Within DFT (PBEsol), TiVO4 in Pmn2_1, orthorhombic is found to have an average volume per atom of 16 A^3/atom.
RuRhAl2 in P4/mmm, tetragonal was studied in DFT (PBEsol), where its average volume per atom equals 13 A^3/atom.
corundum V2O3 in R-3c (+2.4% uniaxial strain along [0001]) was studied in DFT (PBEsol), where its average volume per atom equals 9 A^3/atom. In experiments on unstrained V2O3 (R-3c), the volume is 9.91 Å³/atom (diffraction).
Within rVV10, ordered GeS0.5Se0.5 in Amm2, orthorhombic is found to have an average volume per atom of 23 A^3/atom.
Within PET-OMAD-S (machine-learned potential), BaSrHgP2 in P3m1 is found to have an average volume per atom of 28 A^3/atom.
LaInOTe in R3m was studied in MACE-MPA-0 (machine-learned potential), where its average volume per atom equals 27 A^3/atom.
Within MACE-MPA-0 (machine-learned potential), InGaAlN3 in P3m1 (-2.25% biaxial strain in the (0001) plane) is found to have an average volume per atom of 12 A^3/atom.
Within DFT (PBEsol), In2O (indium suboxide) in Pn-3m, cubic is found to have an average volume per atom of 21 A^3/atom.
Within rigid-ion Morse (force field), MgZn5O6 in R3, rhombohedral is found to have an average volume per atom of 12 A^3/atom.
Within DFT (PBE), ordered Mg0.25Cd0.5Zn0.25Se in I-4, tetragonal (-2.4% biaxial strain in the (001) plane) is found to have an average volume per atom of 27 A^3/atom.
Pb2Ge2Se3Te3 in Cm (-1.5% biaxial strain in the (001) plane) was studied in DFT-LDA, where its average volume per atom equals 26 A^3/atom.
ScCu2InO4 in C2/m, monoclinic was studied in DFT-LDA, where its average volume per atom equals 13 A^3/atom.
Within DFT (PBEsol), ordered Si0.5Ge0.5 in Pmma, orthorhombic is found to have an average volume per atom of 22 A^3/atom.
Nb8Ni2SnSi in P422 was studied in DFT (PBEsol), where its average volume per atom equals 16 A^3/atom.
PbSiSe3 in R3m, rhombohedral was studied in rev-vdW-DF2, where its average volume per atom equals 25 A^3/atom.
Within r2SCAN meta-GGA, delta′-NbN in P63/mmc (at 20 GPa) is found to have an average volume per atom of 10 A^3/atom. As measured, NbN (P63/mmc) at ambient pressure has a volume of 10.55 Å³/atom (diffraction).
zinc blende cadmium telluride in F-43m, cubic (+0.75% biaxial strain in the (001) plane) was studied in r2SCAN meta-GGA, where its average volume per atom equals 35 A^3/atom. Experiment gives unstrained CdTe (F-43m) a volume of 34.01 Å³/atom (diffraction).
Within DFT (PBE), Cr11MnAsP6 in Pm, monoclinic is found to have an average volume per atom of 12 A^3/atom.
Within DFT (PBE), AgMnO2 in P63/mmc (remark: not the ground state) is found to have an average volume per atom of 13 A^3/atom.
2H-tin disulfide in P-3m1, trigonal (-0.5% biaxial strain in the (0001) plane) was studied in MACE-MPA-0+D3(BJ) (machine-learned potential), where its average volume per atom equals 22 A^3/atom.
Ga2AsP in Cm was studied in DFT (PBEsol), where its average volume per atom equals 21 A^3/atom.
Within PET-OMAD-S (machine-learned potential), AlAs in Cmcm is found to have an average volume per atom of 18 A^3/atom. Measurements on AlAs (F-43m) find a volume of 22.67 Å³/atom (diffraction).
Within DFT-LDA, Ga2PN in P-4m2, tetragonal is found to have an average volume per atom of 15 A^3/atom.
ordered NbMoS0.5Se3.5 in P3m1, trigonal (-0.5% biaxial strain in the (0001) plane) was studied in PBE+D3(BJ), where its average volume per atom equals 20 A^3/atom.